DFT-PBE run on SmO in Fm-3m finished: largest spin moment on one atom = 5.617 μB
DFT-PBE run on perovskite YTiO3 in Pnma, (100) surface, 8.6 Å film finished: surface energy = 1.10 J/m²
PBEsol+D3(BJ) run on Ga3InSeS3 in P3m1, #156, P substitutional on Se (PSe), 1 of 4 replaced (remark: doubtful) finished: net spin moment of the cell = 0.410 μB, largest spin moment on one atom = 0.040 μB
PET-OMat-S (machine-learned potential) run on ScInN2 in C2/m, (010) surface, 4.9 Å film finished: surface energy = 2.08 J/m²
optB86b-vdW run on TlAlPAs in P3m1, (11-20) surface, 10.3 Å film (remark: doubtful: it includes the strain energy of another functional's geometry) finished: surface energy = 0.49 J/m²
DFT-HSE06 run on 4H-SiC in P63mc finished: calculated band gap = 3.18 eV [experiment: band gap 3.26 eV (4H, 300 K)]
SevenNet-0+D3(BJ) (machine-learned potential) run on CaSrF4 in R-3m, neutral Ca vacancy, 24-atom cell, from the pure elements finished: formation energy = 13.98 eV
RPBE run on bismuth oxyselenide in I4/mmm, #139 finished: calculated widest gap near the Fermi level = 0.583 eV, calculated gap between filled and empty levels = 0.583 eV
vdW-DF-cx run on PdCd3 in Pm-3m, (111) surface, 9.6 Å film (remark: doubtful: it includes the strain energy of another functional's geometry) finished: surface energy = 1.00 J/m²
DFT-r2SCAN run on PtCoSi2 in Pmc2_1, #26, In substitutional on Si (InSi) (next to 4 Co, 2 Pt and 2 Si), x_In = 25% finished: density of states within about 0.4 eV of the Fermi level = 0.412 states/eV per atom
optB88-vdW run on black arsenic finished: volume = 25.0 Å³ per atom [experiment: volume 22.43 Å³/atom (diffraction)]
DFT-PBEsol run on GeSb2Se4, Sn substitutional on Sb (SnSb) (site 2 of 2) in a sheet, 1 of 8 replaced (remark: doubtful) finished: work function = 5.48 eV